Calculated properties

Q: What does r²SCAN+rVV10 give for orthorhombic KOH·4H2O (space group Amm2) (spin-unpolarized)?
A: The density is 1.83 g/cm³ and the cohesive energy is 3.57 eV/atom.

Task: estimate the r²SCAN result for tetragonal Ta5As4 (space group I4/m).
Answer: energy of formation -0.60 eV/atom

Q: What does HSE give for rhombohedral CaAgI3 (space group R-3m)?
A: The calculated least direct gap is 3.23 eV.

Q: What does r²SCAN0 give for MgHfO3 (space group R3c)?
A: The calculated band gap is 8.18 eV.

Q: What does HSE give for M-NdTaO4 (remark: 4f levels left out)?
A: The calculated least direct gap is 6.00 eV.

As measured, LiMnPO4 (Pnma) has a volume of 10.81 Å³/atom (diffraction).
Task: estimate the GGA-PBE result for orthorhombic LiMnPO4 (space group Cmcm).
Answer: volume 10.7 Å³/atom

Q: What does r²SCAN give for orthorhombic K2CoO2 (space group Ibam)?
A: The density is 3.39 g/cm³, the energy above competing phases is 110 meV/atom and the cohesive energy is 3.69 eV/atom.

Task: estimate the r²SCAN+rVV10 with independent particles and HSE06's gap, at 589 nm result for monoclinic ZnIn2S4 (space group Pc) (gap: HSE06, wavelength: 589, thickness: 500).
Answer: refractive index at 589 nm, if that lies below the direct gap 2.49 and birefringence at 589 nm, if that lies below the direct gap 0.032

Task: estimate the GGA-PBE result for orthorhombic Ta3Ru2IrB3 (space group Pmma).
Answer: bulk modulus 294 GPa

Task: estimate the HSE result for K9(CN2)4(N3) (space group P-1).
Answer: calculated least direct gap 4.08 eV

Task: estimate the r²SCAN result for MgCd (space group Pmma).
Answer: shear modulus 28 GPa and Young's modulus 70 GPa

Q: What does r²SCAN+U give for CrTcF7 (space group Cmmm)?
A: The calculated least direct gap is 2.04 eV.

Q: What does r²SCAN+U give for CaFe2TeF4 (space group R-3m)?
A: The volume is 15.1 Å³/atom.

Q: What does r²SCAN give for rhombohedral La2Rh3Zn14 (space group R-3m)?
A: The net moment is 0.00 μB/atom.

Q: What does HSE give for BaThBr6 (space group Pmma)?
A: The calculated least direct gap is 4.01 eV.

Task: estimate the DD-r²SCANH result for orthorhombic HBO2 (space group P212121).
Answer: calculated band gap 11.10 eV

Task: estimate the HSE result for rhombohedral BaMg4GeAs2 (space group R-3m).
Answer: calculated band gap 0.88 eV

Task: estimate the r²SCAN result for hexagonal Ca4Pd3 (space group P6/mmm).
Answer: volume 23.7 Å³/atom

Task: estimate the GGA-PBE result for hexagonal Na5LiAs2 (space group P-6m2).
Answer: calculated least direct gap 0.23 eV

Task: estimate the r²SCAN result for tetragonal ZrZnAl2 (space group P4/mmm).
Answer: volume 16.7 Å³/atom

Q: What does r²SCAN+U give for Na5Mn24O48 (space group P4/m) (remark: the magnetic order is undecided)?
A: The net moment is 1.00 μB/atom.

Task: estimate the an optimally tuned hybrid (PBE-based) result for orthorhombic SiO2 (space group Ama2).
Answer: calculated excess of the least direct gap over the band gap, by the optimally tuned hybrid 0.00 eV, tuned share of exact exchange at short range 40.0 % and spread of the Wannier function that it's tuned on 1.23 Å²

Q: What does r²SCAN give for monoclinic LaMgBeH7 (space group Cm)?
A: The density is 2.96 g/cm³ and the cohesive energy is 2.92 eV/atom.

Q: What does r²SCAN give for pentlandite-type Co8RuS8?
A: The energy of formation is -0.47 eV/atom.

Task: estimate the HSEsol result for orthorhombic CsLaSiS4 (space group P212121).
Answer: volume 27.8 Å³/atom

Measurements on LuCu3Se3 (trigonal, Cu2Gd2/3Se2 type) find a density of 7.33 g/cm³ (X-ray).
Task: estimate the r²SCAN result for rhombohedral LuCu3Se3 (space group R-3).
Answer: density 7.43 g/cm³, energy above competing phases 29 meV/atom and cohesive energy 4.19 eV/atom

Q: What does r²SCAN give for orthorhombic Ti3Rh3Sb2As (space group Imm2)?
A: The energy of formation is -0.95 eV/atom.

Task: estimate the r²SCAN+rVV10 result for tetragonal EuSe3 (space group P-421m) (remark: the magnetic order is undecided).
Answer: largest atomic moment 6.85 μB, magnetisation 0.83 T, size of the spin polarisation at Fermi level 60 % and lead of parallel spins over the best other order 1 meV per magnetic atom

Task: estimate the r²SCAN+U result for monoclinic Tl2FeO5 (space group C2/c).
Answer: volume 12.5 Å³/atom

Task: estimate the r²SCAN result for tetragonal Co2NiGa (space group P4/mmm).
Answer: density 8.94 g/cm³, energy above competing phases 89 meV/atom, cohesive energy 4.35 eV/atom and states at Fermi level 0.87 per eV per atom

Q: What does PBEsol+DMFT at 600 K give for hausmannite (Mn3O4) (double counting: following, kelvin: 600)?
A: The magnetic ions' share of the states at the poorer edge of that gap is 63 %.

Task: estimate the HSE result for cubic Sr2Sn (space group Fm-3m).
Answer: calculated band gap 0.89 eV